Simulation summary

- P63mc InN(11-20) on P-4m2 InGaAs2(001) [zincblende (100)]: r2SCAN+rVV10 work of separation 1.58 J/m², shortest distance across 1.90 Å, interface dipole 0.221 eV
- Cu2O5S2Sc2Sr3 (I4/mmm): r²SCAN volume 15.3 Å³ per atom; vs measured: volume = 15.42 Å³/atom (diffraction)
- CdTe/Zn0.3125Cd0.0625Mg0.625Te, (001) orientation, at the in-plane lattice constant of CdTe: HSE06 + SOC electron barrier from the first layer into the second 0.667 eV, hole barrier from the first layer into the second 0.329 eV, theoretical first layer's gap 1.27 eV, theoretical second layer's gap 2.26 eV
- Ti6Sn2O (P-3m1): r²SCAN (remark: the magnetic order is undecided) magnetic moment 0.00 μB per atom
- R-3 Zn2SiO4(11-20)/R-3c TeO3(11-20): r2SCAN+rVV10 work of separation 1.60 J/m², shortest distance across 1.68 Å, interface dipole -0.663 eV
- Fm-3m Al(110)/Fm-3m K2PtCl6(110): r2SCAN+rVV10 shortest distance across 2.20 Å, interface dipole -1.21 eV
- F-43m InAs(110)/R-3m NaScO2(10-14) interface: r2SCAN+rVV10 with HSE06 band edges valence offset (film less substrate) 2.04 eV, conduction offset (film less substrate) -3.45 eV
- hexagonal pentatitanium trisilicide, partner: Cu(111), face: (1 0 0): r²SCAN work of adhesion to Cu(111) by r2SCAN 3.12 J/m², wetting ratio with Cu(111) by r2SCAN 1.00
- P42/mnm MgTa2O6(100) covered by P42/mnm RuO2(100): r2SCAN+rVV10 with HSE06 band edges (remark: this method failed a lab check: a barrier's change between two metals on one substrate) electron barrier 1.97 eV, hole barrier 2.47 eV
- Fm-3m Al(100)/I4/mmm Ba2SnO4(001), lattice match 2: r2SCAN+rVV10 shortest distance across 1.88 Å, interface dipole 4.04 eV
- Fm-3m LiI(100)/Fm-3m SnF3(100) interface: r2SCAN+rVV10 with HSE06 band edges valence offset (film less substrate) 1.89 eV, conduction offset (film less substrate) 2.88 eV
- Sr5Cd3Sb3F7 (P3): r2SCAN+rVV10 magnetic moment 0.00 μB per atom